First-principles data

| Compound | Symmetry | Case | Functional | Remark | Result | expt. |
|---|---|---|---|---|---|---|
| monoclinic MnTiO4 | #14 | v_O (q = 0) (next to 2 Mn and 1 Ti), 36-site supercell, all Δμ = 0 relative to the elemental phases | r2SCAN+rVV10 | - | formation energy 3.09 eV | - |
| InSb2S4F | - | Ge_Sb (5-fold site) in a sheet, 1 out of 8 | HISS | doubtful | ionization potential 6.24 eV | - |
| monoclinic Al2Ga2Ag3CuTe8 | #5 | - | r2SCAN meta-GGA | - | calculated band gap 0.44 eV | - |
| trigonal Al2Cr3TaC2 | #156 | v_C (q = 0) (next to 3 Cr and 3 Ta), 32-site supercell, all Δμ = 0 relative to the elemental phases | DFT (PBEsol) | - | formation energy 1.43 eV | - |
| BaAg2VS4 | I222 | - | DFT (PBEsol) | - | density of states within about 0.4 eV of the Fermi level 0.330 states/eV per atom; spin polarisation near the Fermi level 87.23 %; largest spin moment on one atom 0.907 μB | - |
| orthorhombic InScMgS4 | #74 | Cl_S (next to 1 In, 1 Mg and 2 Sc), 1 out of 16 | DFT (PBEsol) | - | substitution energy -0.22 eV | - |
| orthorhombic SnSc2MgN4 | #25 | Hf_Sc (site 1 of 2), 1 out of 8 | r2SCAN meta-GGA | - | lattice constant a 3.718 Å; lattice constant b 4.540 Å; lattice constant c 6.386 Å; mean distance from the doped site to its 5 nearest neighbours 2.149 Å; change in volume per atom 1.386 % | - |
| ilmenite-type SnCaO3 | - | Mo_Ca, 1 out of 8 | HSE06 hybrid DFT | doubtful: the moment doesn't fit the electron count, so bands are partly filled on this k-mesh | calculated widest gap near the Fermi level 2.200 eV; calculated gap between filled and empty levels 0.000 eV; net spin moment of the cell 3 μB; largest spin moment on one atom 2.042 μB | undoped SnCaO3 (R-3): band gap 4.4 eV (powder, optical absorption) |